First-principles data

Q: What does HSE06 hybrid DFT give for cubic rubidium tantalate [Pm-3m]?
A: The volume is 13.1 Å³ per atom.
As measured, RbTaO3 (C2/m) has a volume of 16.53 Å³/atom (diffraction).

Q: What does r2SCAN meta-GGA give for hexagonal TaWN2 [P-6m2]?
A: The volume is 10.5 Å³ per atom.

Task: estimate the r2SCAN+rVV10 result for rhombohedral CoSc(BO3)2 [R32].
Answer: volume 8.8 Å³ per atom

Q: What does HSE06 hybrid DFT give for KLiCuF5 [Amm2]?
A: The volume is 13.5 Å³ per atom.

Task: estimate the r2SCAN meta-GGA result for Cs2Pd [P63/mmc].
Answer: volume 41.3 Å³ per atom

Task: estimate the r2SCAN meta-GGA result for cubic KSrHg2 [Fm-3m].
Answer: volume 32.5 Å³ per atom

Task: estimate the vdW-DF3-opt2 result for SnTaS2 [P63/mmc].
Answer: volume 20.8 Å³ per atom
As measured, SnTaS2 (P63/mmc) has a volume of 20.49 Å³/atom (diffraction).

Q: What does r2SCAN+rVV10 give for CsYTe2 [R-3m]?
A: The volume is 39.0 Å³ per atom.

Q: What does DFT (PBEsol) give for tetragonal RaCaSb [I4/mmm]?
A: The volume is 37.9 Å³ per atom.

Task: estimate the r2SCAN+rVV10 result for CdCl2-type manganous chloride.
Answer: volume 22.5 Å³ per atom

Task: estimate the r2SCAN+rVV10 result for trigonal InGaPS [P-3m1].
Answer: volume 23.4 Å³ per atom

Q: What does r2SCAN+rVV10 give for rhombohedral Pt3CuBi8 [R-3]?
A: The volume is 25.3 Å³ per atom.